[r2SCAN+rVV10] ZrSi2N4 (Pm), O substituting for N (site 3 of 8), 12.5% O (remark: doubtful): calculated widest band gap in the vicinity of the Fermi level = 0.662 eV
[PBEsol] CoNiB2 (Amm2), (010) surface, 7.2 Å film: average nearest-neighbor distance ⟨dNN⟩ = 1.916 angstrom, film thickness (nucleus to nucleus) = 5.680 angstrom, shortest interatomic distance = 1.752 angstrom
[optB88-vdW] B20 nickel monosilicide, Pt(Ni), site fraction 1/16: density of states within about 0.4 eV of the Fermi energy = 0.366 states/eV per atom
[PW91] C16 Zr2Ni (I4/mcm), (101) surface, 6.1 Å film: density of states within about 0.2 eV of the Fermi energy = 1.243 states/eV per atom
[PBEsol0] GaLaTe3 (P3m1): calculated widest band gap in the vicinity of the Fermi level = 1.460 eV, calculated energy gap between occupied and unoccupied states = 1.460 eV
[PBE] ZnCdMgTe3 (P3m1), (11-20) facet, film 9.1 angstroms in thickness: CBM depth below vacuum = 3.7 eV
[SevenNet-l3i5 (machine-learned potential)] monoclinic hafnium oxide (P21/c), (001) facet, film 10.6 angstroms in thickness: specific surface energy = 1.3 J m⁻²
[RPBE] In2GaPAs2 (Cm), (010) surface, 4.2 Å film: calculated band gap = 1.7 eV
[MACE-MPA-0 (machine-learned potential)] ScGaO3 (C2/m): formation enthalpy = -2.9 eV atom⁻¹
[PBE] rock-salt strontium sulfide: volume = 28 Å^3/atom [expt.: volume 27.14 Å³/atom (diffraction)]
[HSE06] Sn2Zr2S5Se3, isolated sheet (remark: doubtful): valence band maximum below the vacuum level = 6.5 eV
[PBEsol] Ni3Pd3FeMn (P-4m2), neutral V(Mn), 32 atoms/cell: mean outward relaxation of the nearest neighbours around the defect = -0.024 angstrom, max. displacement of host atoms = 0.080 angstrom
[PBE] TiTlCsF6 (P3m1) (remark: doubtful): orientationally averaged effective hole mass (harmonic average) = 2.862 m_e
[PBEsol] Zr2GeSi3N8 (Pm): volume = 13 Å^3/atom
[PBE] AlGa3In2P6 (Cm), Cd(In) (site 2 of 2), Cd doping level: 25%: lattice constant a = 13.31 angstrom, b = 3.951 angstrom, c = 11.40 angstrom, average nearest-neighbor distance at the 4-coordinate dopant site = 2.533 angstrom, relative change in volume per atom = -0.398 %
[PBE+D3(BJ)] ZrHfS3Te (P3m1), neutral V(Zr), 24 atoms/cell: mean outward relaxation of the nearest neighbours around the defect = -0.117 angstrom, max. displacement of host atoms = 0.322 angstrom